Computed values

We ran r2SCAN+rVV10 on AgSbTeSe [P3m1] and found that its volume is 28.6 Å³/atom.

We ran r2SCAN on Lu₂MoO₆ [C2/c] and found that its volume is 12.2 Å³/atom.

When Mn₇Pd₉ [I4/mmm] is calculated with r2SCAN, the volume is 14.8 Å³/atom.

When Ta₃CoB₄ [C2/m] is calculated with r2SCAN, the volume is 10.3 Å³/atom.

When Ag₃GaSnO₅ [P1̄] is calculated with r2SCAN+rVV10, the volume is 13.3 Å³/atom.

When BaWC₂ [P1] is calculated with r2SCAN+rVV10, the volume is 19.9 Å³/atom.

When YC [Pna21] is calculated with r2SCAN+rVV10, the volume is 17.2 Å³/atom.

We ran r2SCAN on BaSn₂AsN [C2/m] and found that its volume is 28.3 Å³/atom.

When AgTiVO₅ [P1̄] is calculated with r2SCAN, the volume is 13.6 Å³/atom.

We ran r2SCAN on Ti2Mo3Al5 [R-3m] and found that its volume is 15.5 Å³/atom.

When Ir2O3F [P21] is calculated with r2SCAN, the volume is 11.1 Å³/atom.

We ran r2SCAN+U on CuFeO₂ [R3̄m] and found that its volume is 11.5 Å³/atom. In experiments on CuFeO2 (P63/mmc), the volume is 11.42 Å³/atom (diffraction).

We ran r2SCAN+rVV10 on Rb₅K₄Pt₂C₄I₅ [C2/m] and found that its volume is 36.7 Å³/atom.

When Hg₄Se₃IF [P4̄3m] is calculated with r2SCAN+rVV10, the volume is 28.7 Å³/atom.

We ran r2SCAN on HfNi₃ [Pm3̄m] (without spin polarization) and found that its volume is 12.6 Å³/atom.

We ran r2SCAN+D4 on Bi2Se3 [Fddd] and found that its volume is 31.0 Å³/atom. Measurements on Bi2Se3 (R-3m) find a volume of 28.38 Å³/atom (diffraction).

When Ca₂Mg₇Al₃P₉ [P6₃] is calculated with r2SCAN, the volume is 21.1 Å³/atom.

When Ta₃Al₃Bi₄ [C2/m] is calculated with r2SCAN+rVV10, the volume is 24.1 Å³/atom.

We ran r2SCAN on Ba₃IrO₆ [R3̄] and found that its volume is 17.7 Å³/atom.

We ran r2SCAN on Co₁₀SnB₃ [Fm3̄m] and found that its volume is 10.2 Å³/atom.

When CuNbO₂(CO₃) [Pccn] is calculated with r2SCAN, the volume is 11.7 Å³/atom.

When Ca₂Ag₂SiO₅ [C2] is calculated with r2SCAN, the volume is 15.4 Å³/atom.

We ran r2SCAN+U on LiCuNi₃O₈ [R3̄m] and found that its volume is 10.2 Å³/atom.

We ran r2SCAN+U on VO₂ [Pmn2₁] and found that its volume is 9.9 Å³/atom. Experimentally, VO2 (P21/c) has a volume of 9.79 Å³/atom (diffraction).

We ran r2SCAN on MnFe2S4 [I-42m] and found that its volume is 21.0 Å³/atom.

We ran r2SCAN on Nb₂Fe₃Al [P6₃/mmc] and found that its volume is 13.9 Å³/atom.

We ran r2SCAN on LiGeBO₃ [Cc] and found that its volume is 12.1 Å³/atom.

We ran r2SCAN+rVV10 on Zn2ZrS4 [R-3m] and found that its volume is 21.5 Å³/atom.

We ran r2SCAN on Sc₂SnO₂ [I4/mmm] and found that its volume is 17.1 Å³/atom.

When InAlSe₃ [P6₁] is calculated with r2SCAN+rVV10, the volume is 26.5 Å³/atom.

When Fe₃Ni₃Sb₄ [C2/m] is calculated with r2SCAN+rVV10, the volume is 16.5 Å³/atom.

When Cs₄SnGe₈ [Cm] is calculated with r2SCAN, the volume is 38.2 Å³/atom.